First-principles data

r2SCAN predicts that K substituting for Ba in BaHgSnS4 [Ama2] (1 in 4) has a lattice parameter a of 10.98 angstrom, a cell length b of 10.88 angstrom, a lattice parameter c of 6.689 angstrom, an average distance from the dopant site to its 8 nearest neighbors of 3.323 angstrom and a change in average atomic volume of -0.242 %. r2SCAN gives tetragonal Mg2GeSe4 [I-42m, no. 121] a lattice parameter a of 6.155 angstrom and a lattice parameter c of 10.20 angstrom. HSE06 predicts that Au_Mg in trigonal Mg2SrH6 [P-31m, no. 162] (1 in 6) has a lattice parameter a of 5.218 angstrom, a lattice parameter c of 5.073 angstrom, an average distance from the dopant site to its 6 nearest neighbors of 1.979 angstrom and a change in average atomic volume of -0.862 %. r2SCAN gives O_C (site 1 of 3) in tetragonal HfTiCN [P4mm, no. 99] (1 in 12) a lattice parameter a of 3.136 angstrom, a lattice parameter c of 13.42 angstrom, an average distance from the dopant site to its 6 nearest neighbors of 2.282 angstrom and a change in average atomic volume of -0.247 %. As measured, ZnSnO3 (R-3) has a = 5.284, c = 14.091 Å (powder, X-ray diffraction). r2SCAN gives ilmenite-type ZnSnO3 [R-3] a lattice parameter a of 5.313 angstrom and a lattice parameter c of 14.06 angstrom. r2SCAN predicts that monoclinic GaV5Ge2 [C2/c, no. 15] has a lattice parameter a of 10.68 angstrom, a cell length b of 9.549 angstrom and a lattice parameter c of 4.785 angstrom. r2SCAN predicts that CdZnO2 [I-42d] has a lattice parameter a of 4.872 angstrom and a lattice parameter c of 9.319 angstrom. PBEsol predicts that As substituting for Si in Mn2AlSi [P4/mmm] (1 in 8) has a lattice parameter a of 2.874 angstrom, a lattice parameter c of 5.608 angstrom, an average distance from the dopant site to its 8 nearest neighbors of 2.394 angstrom and a change in average atomic volume of 0.490 %. r2SCAN predicts that tetragonal AlAuTe2 [I-42d, no. 122] has a lattice parameter a of 6.259 angstrom, a lattice parameter c of 12.24 angstrom, a mass per unit volume of 6.639 g/cm3, a mean nearest-neighbor separation of 2.667 angstrom and an average distance between Al and its 4 nearest neighbours of 2.643 angstrom. r2SCAN gives Ge substituting for Nb in NbAsO5 [P4/n] (1 in 8) a lattice parameter a of 6.523 angstrom, a lattice parameter c of 4.047 angstrom, an average distance from the dopant site to its 5 nearest neighbors of 1.892 angstrom and a change in average atomic volume of -2.267 %. r2SCAN predicts that Ir substituting for Rh in TiRhCo2 [P4/mmm] (1 in 8) has a lattice parameter a of 3.638 angstrom, a lattice parameter c of 3.663 angstrom, an average distance from the dopant site to its 12 nearest neighbors of 2.579 angstrom and a change in average atomic volume of 0.144 %. r2SCAN predicts that Sr2PtCu3As4 [P-4m2] has a lattice parameter a of 4.359 angstrom and a lattice parameter c of 9.967 angstrom. r2SCAN predicts that Zn_Cd (site 1 of 6) in rhombohedral Cd6MgTe7 [R3m, no. 160] (1 in 18) has a lattice parameter a of 4.614 angstrom, a lattice parameter c of 79.04 angstrom, an average distance from the dopant site to its 4 nearest neighbors of 2.681 angstrom and a change in average atomic volume of -0.962 %. r2SCAN gives Se substituting for B in KB6 [Pm-3m] (1 in 24) a lattice parameter a of 4.281 angstrom, an average distance from the dopant site to its 5 nearest neighbors of 2.068 angstrom and a change in average atomic volume of 4.932 %. r2SCAN predicts that trigonal Hf6BGe2 [P31m, no. 157] has a lattice parameter a of 7.283 angstrom and a lattice parameter c of 3.566 angstrom. Measurements on Os2Th (Fd-3m) find a = 7.705 Å (MgCu2 type). r2SCAN gives cubic Os2Th [Fd-3m, no. 227] a lattice parameter a of 7.694 angstrom. HSE06 predicts that Ge_N in rhombohedral AuBa2N [R-3m, no. 166] (1 in 13) has a lattice parameter a of 4.129 angstrom, a lattice parameter c of 23.86 angstrom, an average distance from the dopant site to its 6 nearest neighbors of 3.194 angstrom and a change in average atomic volume of 2.602 %. PBEsol predicts that Cr_Fe (site 1 of 2) in tetragonal CuPt4Fe3 [P4/mmm, no. 123] (8.33% Cr) (remark: doubtful) has a lattice parameter a of 2.714 angstrom, a lattice parameter c of 14.55 angstrom, an average distance from the dopant site to its 12 nearest neighbors of 2.668 angstrom and a change in average atomic volume of 0.291 %. r2SCAN predicts that P_O in delafossite AlAgO2 [R-3m, no. 166] (1 in 26) has a lattice parameter a of 2.897 angstrom, a lattice parameter c of 18.70 angstrom, an average distance from the dopant site to its 4 nearest neighbors of 2.336 angstrom and a change in average atomic volume of 2.941 %. r2SCAN gives Ga_Zn in orthorhombic ZnSrBaAs2 [Cmc21, no. 36] (1 in 6) a lattice parameter a of 4.461 angstrom, a cell length b of 17.13 angstrom, a lattice parameter c of 7.603 angstrom, an average distance from the dopant site to its 4 nearest neighbors of 2.666 angstrom and a change in average atomic volume of 0.578 %. r2SCAN predicts that tetragonal ordered AuIn0.5Al1.5 [P-4m2, no. 115] has a lattice parameter a of 4.359 angstrom and a lattice parameter c of 6.129 angstrom. Measurements on PtCeSi (I41md) find a = 4.202, c = 14.484 Å (LaPtSi type). PBEsol predicts that tetragonal PtCeSi [I41md, no. 109] has a lattice parameter a of 4.071 angstrom and a lattice parameter c of 14.64 angstrom. r2SCAN gives Ge substituting for Al in MgAl2O4 spinel [Fd-3m] (1 in 16) a lattice parameter a of 8.124 angstrom, an average distance from the dopant site to its 6 nearest neighbors of 2.066 angstrom and a change in average atomic volume of 1.452 %. r2SCAN predicts that Ga_Al (site 1 of 3) in tetragonal Al5Ag [P4/mmm, no. 123] (1 in 20) has a lattice parameter a of 2.873 angstrom, a lattice parameter c of 11.77 angstrom, an average distance from the dopant site to its 12 nearest neighbors of 2.842 angstrom and a change in average atomic volume of 0.120 %.